According to HSE06, Li4RbCsCl6 (space group C2/m) has a computed minimum direct band gap of 6.594 eV. According to HSE06+BSE, Sc2Se2O6ClF (space group Pm) has a binding energy of the first direct exciton of 1.414 eV, an energy of the lowest optically active exciton of 4.274 eV and a refractive index at 589 nm including excitonic effects of 1.987. According to PET-OMat-S+D3(BJ) (machine-learned potential), ordered Cd0.75Zn0.25Te (space group Amm2) (-1.5% [100] uniaxial strain) has a mean atomic volume of 32.8 Å^3/atom. According to r2SCAN, ordered SnS0.4Se0.6 (space group Immm) has a formation energy per atom of -0.41 eV/atom. At the r2SCAN+D3(BJ) level, SnGe5P6 (space group Cm) shows a mean distance between the tin site and the 4 closest atoms of 2.533 Å. According to PBEsol, CoTiS2 (space group P-31m) (remark: doubtful) has a formation energy per atom of -0.93 eV/atom. At the PET-OMAD-S (machine-learned potential) level, Pb2TlRbCl6 (space group R3) (remark: without LO-TO splitting) shows a highest optical phonon frequency at Γ of 237 1/cm. According to LDA, AlZnPTe (space group R3m) has a computed minimum direct band gap of 1.267 eV. At the PBEsol level, CdAs2 (space group I4122) (at 1.5 GPa) shows a mean atomic volume of 23.9 Å^3/atom. At the PBEsol level, BiSbO4 (space group I41/a) shows an electron band mass of 0.74 m0. At the HISS level, PdRhLa2 (space group Amm2) shows a computed band gap Eg of 0.00 eV. According to PBEsol, Zr3GeO8 (space group C2/m) has a polycrystalline transverse sound velocity of 4.233 km s⁻¹ and a Debye temperature from elastic constants of 616.8 K. According to HSE06, Ga5InN6 (space group P3m1) has a formation energy per atom of -0.41 eV/atom. According to r2SCAN+rVV10, InPd2Ta (space group P4/mmm) has a mean atomic volume of 16.7 Å^3/atom. According to rVV10, ordered Sr0.5Ca0.5Bi2O4 (space group Cm) ((100) biaxial strain, ε = -1.2%) has a mean atomic volume of 17.7 Å^3/atom. According to r2SCAN, Pd4AuIn (space group C2/m) (at 12 GPa) has a unit-cell edge length a of 8.748 Å, a unit cell dimension b of 3.866 Å, a lattice parameter c of 5.630 Å, a ρ of 13.55 g/cc, a ⟨dNN⟩ of 2.755 Å and a minimum distance from In to its nearest neighbors of 2.753 Å. At the HSE06 level, Hg3Cd3S2Se4 (space group P3m1) shows a computed minimum direct band gap of 0.468 eV. According to HSE06+D3(BJ), ordered Hf0.5Zr0.5SeTe (space group Cm) ((100) biaxial strain, ε = -1.5%) has a mean atomic volume of 25.4 Å^3/atom. According to TM, Zn4FeMn (space group P4/mmm) has a mean density of states in a window of roughly ±0.2 eV centred on EF of 0.545 states/eV per atom, a spin polarisation of the electronic states near the Fermi level of -29.50 % and a largest local spin magnetic moment μ_spin of 3.073 μ_B. According to HSE03, AgAuCa (space group Imm2) has a mean density of states in a window of roughly ±0.2 eV centred on EF of 0.327 states/eV per atom. According to MS0, Cu4PdSr (space group F-43m) has a formation energy per atom of -0.05 eV/atom. At the AM05 level, BiCa2K2As (space group P4mm) (remark: doubtful: it includes the strain energy of another functional's geometry) shows an enthalpy of mixing ΔH_mix from the P4/nmm end members KCaAs and KCaBi of 12.97 meV per atom. According to MGGAC, AlMnSi (space group I4/mmm) has a mean density of states in a window of roughly ±0.2 eV centred on EF of 0.534 states/eV per atom. According to r2SCAN+D3(BJ), Ti2MgSrO6 (space group Fm-3m) has a formation energy per atom of -3.14 eV/atom. At the r2SCAN level, TiSiTa2C4 (space group P2/m) shows a mean density of states in a window of roughly ±0.2 eV centred on EF of 0.309 states/eV per atom. At the HSE06 level, AuCuBa2 (space group P63/mmc) (+0.75% [1-100] uniaxial strain) shows a mean density of states in a window of roughly ±0.2 eV centred on EF of 0.501 states/eV per atom, an E_strained − E_unstrained of 0.227 meV per atom and a uniaxial stress (tension positive) of 0.265 GPa. At the r2SCAN level, InAgAuPt (space group P42/mmc) shows a mean density of states in a window of roughly ±0.2 eV centred on EF of 0.334 states/eV per atom. According to OFR2, AlAgO2 (space group I-42d) has a mean atomic volume of 12.6 Å^3/atom. When AlAgO2 (P63/mmc) is measured, the volume is 11.09 Å³/atom (diffraction). At the HISS level, AgTeF6 (space group Fm-3m) ((111) biaxial strain, ε = +2.4%) (remark: without LO-TO splitting) shows a highest optical phonon frequency at Γ of 532 1/cm. At the HSE06+D3(BJ) level, BiSb3STe5 (space group Pm) (+2.4% [001] uniaxial strain, lateral dimensions fixed) shows a computed minimum direct band gap of 0.656 eV. At the HSE06+D3 level, GaBr2I (space group P-1) (at 6 GPa) shows a lowest ω_opt(Γ) (< 0 if imaginary) of 45.59 1/cm. At the GLLB-SC level, 2H-CuScO2 shows a computed minimum direct band gap of 4.800 eV. Experiment gives CuScO2 (3-layer polytype, R-3m) an optical gap of 3.88 eV (powder, UV-vis absorption spectra).